Simulation summary

Compound & Symmetry & System & Theory & Remark & Result & experimental value \\
\hline
Rb3CuO2 & P21/c & - & DFT (r2SCAN) & without LO-TO splitting & maximum zone-center phonon frequency (no LO-TO splitting) 632 1/cm & - \\
monoclinic AgMgGaSe$_3$ & Cm & at 300 K & r2SCAN+rVV10 & - & lattice component of thermal conductivity (κ$_l$) 1.5 W/(m·K); κ$_{lat}$ without phonon-isotope scattering 1.6 W/(m·K); κ$_{ph}$ with boundary scattering for 100 nm grains 1.1 W/(m·K); phonon thermal diffusivity D$_{ph}$ 0.99 mm²/s; isochoric heat capacity per unit volume 1.55 MJ/(m³ K); mode-heat-capacity-weighted average anharmonic linewidth as a percentage of frequency 3.5 & - \\
cubic CuSc$_5$S$_8$ & F$\bar{4}$3m & holes & r2SCAN+SOC & The undoped crystal's own electrons and holes change the coefficient by 10 μV/K or more up to 10¹⁸ per cm³ at 900 K, and the second set's often at heavier doping and lower temperature too. Those values hang on the gap, and on giving electrons and holes the same relaxation time. r2SCAN usually makes a gap too narrow. HSE06 gives these bands a gap of 2.09 eV & maximum PF/τ at 300 K 16 ×10¹⁰ W/(m K² s); maximum PF/τ at 600 K 25 ×10¹⁰ W/(m K² s); maximum PF/τ at 900 K 25 ×10¹⁰ W/(m K² s) & - \\
KV(SO4)2 & R-3 & at 600 K & r2SCAN+U & - & lattice thermal conductivity along the a axis 1.8 W/(m·K); κ$_L$ along b 1.8 W/(m·K); lattice thermal conductivity along the c axis 0.71 W/(m·K) & - \\
monoclinic Au$_2$In$_2$Se$_3$S & C2 & - & r2SCAN+rVV10 and r2SCAN & - & wavenumber ν̃ of the most intense IR line 307 1/cm; I$_{IR}$ of the strongest band 234 km/mol; ΣI_IR 1223 km/mol; ω$_{LO}$,max 343 1/cm & - \\
orthorhombic strontium niobium oxynitride (SrNbO$_2$N) & Ima2 & mobile electrons & HSE06+SOC & - & maximum PF/τ at 300 K 6.5 ×10¹⁰ W/(m K² s); maximum PF/τ at 600 K 24 ×10¹⁰ W/(m K² s); maximum PF/τ at 900 K 47 ×10¹⁰ W/(m K² s) & - \\
lizardite (Mg$_3$Si$_2$O$_5$(OH)$_4$) & P31m & - & r2SCAN+rVV10 & - & average volume per atom 9.8 Å³ per atom & volume = 9.95 Å³/atom (293 K, diffraction) \\
monoclinic strontium tetrachloroaluminate (SrAl$_2$Cl$_8$) & P2/c & - & r2SCAN+rVV10 & without LO-TO splitting & maximum zone-center phonon frequency (no LO-TO splitting) 533 1/cm & - \\
AlB2-type magnesium diboride & P6/mmm & holes & HSE06+SOC & - & thermopower S with 1e+18 carriers/cm³ at 900 K 8 μV K⁻¹; thermopower S with 1e+19 carriers/cm³ at 900 K 8 μV K⁻¹; thermopower S with 1e+20 carriers/cm³ at 900 K 8 μV K⁻¹; thermopower S with 1e+21 carriers/cm³ at 900 K 8 μV K⁻¹ & - \\
Ca3InAs2N & Immm & - & r2SCAN+SOC & The undoped crystal's own electrons and holes change the coefficient by 10 μV/K or more up to 10¹⁹ per cm³ at 300 K, up to 10²⁰ at 600 K and up to 10²⁰ at 900 K, and the second set's often at heavier doping and lower temperature too. Those values, of which some even have their sign reversed, hang on the gap, and on giving electrons and holes the same relaxation time. r2SCAN usually makes a gap too narrow. HSE06 gives these bands a gap of 0.02 eV & S$_{undoped}$(300 K) with DOS scattering -115 μV K⁻¹; S$_{undoped}$(600 K) with DOS scattering -74 μV K⁻¹; S$_{undoped}$(900 K) with DOS scattering -64 μV K⁻¹ & - \\
orthorhombic indium oxyhydroxide (InO(OH)) & Pmn2$_1$ & at 600 K & DFT (r2SCAN) & - & a-axis κ$_{ph}$ within one 100 nm crystallite 7.0 W/(m·K); lattice thermal conductivity along the b axis within a single 100 nm grain 4.0 W/(m·K); κ$_L$ ∥ c (within one 100 nm grain) 5.0 W/(m·K) & - \\
rhombohedral PtTi$_3$S$_8$ & R$\bar{3}$m & - & r2SCAN+SOC & The undoped crystal's own electrons and holes change the coefficient by 10 μV/K or more up to 10¹⁹ per cm³ at 600 K and up to 10²⁰ at 900 K, and the second set's often at heavier doping and lower temperature too. Those values hang on the gap, and on giving electrons and holes the same relaxation time. r2SCAN usually makes a gap too narrow. HSE06 gives these bands a gap of 0.74 eV & n$_i$(300 K) 8.2e+16 cm^-3; n$_i$(600 K) 5.1e+18 cm^-3; n$_i$(900 K) 3.3e+19 cm^-3 & - \\
monoclinic SnGeS$_3$ & P2$_1$/c & - & r2SCAN+SOC & - & n$_i$(900 K) 5e+15 cm^-3 & - \\
tetragonal BaScS$_2$F & P4/mmm & at 300 K & DFT (r2SCAN) & - & ω at 50% κ$_{ph}$ accumulation 122 1/cm; ω at 90% κ$_{ph}$ accumulation 284 1/cm & - \\
orthorhombic InAsSe & Pnma & mobile electrons & r2SCAN+SOC & The undoped crystal's own electrons and holes change the coefficient by 10 μV/K or more up to 10¹⁸ per cm³ at 900 K, and the second set's often at heavier doping and lower temperature too. Those values hang on the gap, and on giving electrons and holes the same relaxation time. r2SCAN usually makes a gap too narrow. HSE06 gives these bands a gap of 1.22 eV & thermopower S with 1e+18 carriers/cm³ at 300 K -378 μV K⁻¹; thermopower S with 1e+19 carriers/cm³ at 300 K -189 μV K⁻¹; thermopower S with 1e+20 carriers/cm³ at 300 K -57 μV K⁻¹ & - \\
O3-NaScO2 & R-3m & holes & HSE06+SOC & - & thermopower S with 1e+18 carriers/cm³ at 600 K 804 μV K⁻¹; thermopower S with 1e+19 carriers/cm³ at 600 K 606 μV K⁻¹; thermopower S with 1e+20 carriers/cm³ at 600 K 408 μV K⁻¹; thermopower S with 1e+21 carriers/cm³ at 600 K 219 μV K⁻¹ & - \\
monoclinic Rb$_2$GeS$_3$ & C2/m & mobile electrons & r2SCAN+SOC & - & maximum PF/τ at 300 K 5.0 ×10¹⁰ W/(m K² s); maximum PF/τ at 600 K 12 ×10¹⁰ W/(m K² s); maximum PF/τ at 900 K 15 ×10¹⁰ W/(m K² s) & - \\
BaAgScS3 & P21/m & - & HSE06+SOC & - & undoped electrical conductivity over relaxation time along the best-conducting direction at 900 K 0.00035 ×10¹⁸ per Ω m s; electrical conductivity divided by relaxation time (undoped, second-best conducting axis, 900 K) 0.00019 ×10¹⁸ per Ω m s; relaxation-time-normalized conductivity at 900 K (undoped, third-highest principal value) 3.4e-05 ×10¹⁸ per Ω m s & - \\
orthorhombic Ca$_2$HfO$_4$ & Pbca & - & DFT (r2SCAN) & - & percent a-axis strain at 1% volumetric strain 0.37; Δb/b (%) per 1% ΔV/V 0.24; per cent change in c-axis length for a unit-cell volume change of 1 per cent 0.39 & - \\
tetragonal Na$_5$ErMo$_4$O$_{16}$ & I4$_1$/a & at 300 K & DFT (r2SCAN) & - & 50% thermal conductivity accumulation frequency at 100 nm grain size 41 1/cm; 90% thermal conductivity accumulation frequency at 100 nm grain size 173 1/cm & - \\
cubic ZrOSe & P2$_1$3 & - & DFT (r2SCAN) & - & elastic stiffness constant C$_{11}$ 198 GPa; elastic stiffness constant C$_{12}$ 101 GPa; elastic stiffness constant C$_{44}$ 59.9 GPa & - \\
orthorhombic Zr$_3$N$_2$ & Immm & - & DFT (r2SCAN) & - & upper limit of the phonon spectrum 544 1/cm; phonon band centre 304 1/cm; Debye temperature from the mean lattice vibrational frequency 583 K; width of the largest phonon bandgap 178 1/cm; zero-point energy (ZPE) 56.6 meV/atom; isochoric specific heat capacity (298 K) 0.338 J g⁻¹ K⁻¹ & - \\
monoclinic Gd$_2$TiO$_5$ & P2$_1$/c & - & DFT (r2SCAN) & - & u$_{rms}$(O) along a at 298 K 0.096 angstrom; rms displacement of O along the b axis at 298 K 0.083 angstrom; rms vibrational amplitude of oxygen in the c direction at 298 K 0.096 angstrom & - \\
double perovskite Ba2MnWO6 & Fm-3m & - & PBEsol+U & without LO-TO splitting & maximum zone-center phonon frequency (no LO-TO splitting) 814 1/cm & highest zone-centre phonon = 810 cm⁻¹ (powder, Raman) \\